DFT results

When Cd2Zn4S3Se3 (space group Cm, No. 8) is calculated with r2SCAN meta-GGA, the CBM effective mass is 0.14 m_e.

When Y6C2N (space group C2/m, No. 12) is calculated with HSE06 hybrid DFT, the mean density of states in a window of roughly ±0.2 eV centred on EF is 0.405 states/eV per atom.

Measurements on SnO (P4/nmm) find a band gap of 0.7 eV. When SnO (space group P2_12_12_1, No. 19) is calculated with r2SCAN meta-GGA, the calculated band gap Eg is 0.96 eV.

We ran r2SCAN meta-GGA on Sn at the Bi position (SnBi) in Cs2LiBi (space group Cmcm, No. 63) (1 of 8 replaced) and found that its cell parameter a is 11.84 Å, its b is 9.067 Å, its c is 6.897 Å, its average nearest-neighbor distance at the 2-coordinate dopant site is 2.793 Å and its change in average atomic volume is 0.353 %.